Compound  Symmetry  Case  Method  Result  experimental value
Li6O2(O2)  P-3m1  -  r2SCANh  calculated least direct gap 5.25 eV; density 2.11 g/cm³  -
Y2FeGe6  Amm2  double counting: fixed, kelvin: 600  PBEsol+DMFT at 600 K with a fixed double counting  magnetic ions' share of the states at the poorer edge of the gap by DMFT, taken as 0 if there is no gap or a wide band sets it 0.0 %  -
orthorhombic silicon nitride  Pbam, #55  -  r²SCAN  volume 11.0 Å³/atom  Si3N4 (P63/m): volume = 10.39 Å³/atom (150 K, diffraction)
perovskite CrTlO3  -  -  r2SCAN+U  calculated band gap 0.50 eV  -
scheelite-type potassium perrhenate  -  -  r²SCAN  energy of formation -2.05 eV/atom  formation enthalpy = -1104 kJ/mol, or -1.907 eV/atom (298.15 K)
orthorhombic RbCsTe  Pnma, #62  gap: HSE06  the Bethe-Salpeter equation (on r2SCAN's bands, from HSE06's gap)  photon energy of the first bright exciton (counted from HSE06's gap) 2.41 eV  -
monoclinic Cu7Zr2  C2/m, #12  -  r²SCAN  volume 13.8 Å³/atom  -
triclinic Al11Tc4  P-1, #2  -  r²SCAN  net moment 0.00 μB/atom  -
orthorhombic RuTiAs  Pnma, #62  -  r²SCAN  volume 14.9 Å³/atom  -
cubic manganese tetraborate  F-43m, #216  -  r²SCAN  energy of formation -2.28 eV/atom  -
monoclinic CoFe2Si2  C2/m, #12  -  r²SCAN  volume 10.5 Å³/atom  -
hexagonal Ir3LaSi2  P6/mmm, #191  -  PBE  volume 17.0 Å³/atom  -
orthorhombic zirconium trichloride  Pmmn, #59  element: Zr  r2SCAN+U+V (U and V by linear response)  largest moment of an atom by r2SCAN+U+V 0.00 μB  -
tetragonal Al2MgSe4  I-4, #82  -  PBE  density 3.57 g/cm³; energy above competing phases -15 meV/atom; cohesive energy 3.68 eV/atom  -
L12 NbZn3  Pm-3m  -  r²SCAN  energy of formation -0.20 eV/atom  -
Lu8B18O27Cl24  P31m  -  r2SCAN+rVV10  net moment 0.00 μB/atom  -
orthorhombic AlLu2B6  Pmma, #51  -  PBE  density 7.95 g/cm³; energy above competing phases -1 meV/atom; cohesive energy 6.02 eV/atom; states at Fermi level 0.17 per eV per atom  -
rhombohedral Fe3Ni3O8  R-3m, #166  -  r2SCAN+U  density 5.46 g/cm³; energy above competing phases 5 meV/atom; states at Fermi level 0.29 per eV per atom  -
tetragonal magnesium manganite  -  -  PBE  net moment 0.00 μB/atom  MgMn2O4 (phase not stated): saturation moment per atom = 0.029 μB (4.2 K, approximate)
A-site-ordered perovskite Fe4Cu3LaO12  -  -  PBE  largest atomic moment 2.49 μB; magnetisation 0.65 T; size of the spin polarisation at Fermi level 32 %; lead of parallel spins over the best other order 90 meV per magnetic atom  ordered moment = 4 μB (for Fe, 50 K, neutron powder diffraction)
cubic Rh3Fe5  Im-3m, #229  -  r²SCAN  energy of formation -0.21 eV/atom  -
rhombohedral Ge3TeSe2  R3m, #160  -  r2SCAN+D4  net moment 0.00 μB/atom  -
orthorhombic AgYSr2Se4  Cmmm, #65  -  r²SCAN  energy of formation -1.84 eV/atom  -
trigonal Ti6N  P-31c, #163  -  r²SCAN  density 4.65 g/cm³; energy above competing phases 11 meV/atom; cohesive energy 5.31 eV/atom; states at Fermi level 0.74 per eV per atom  -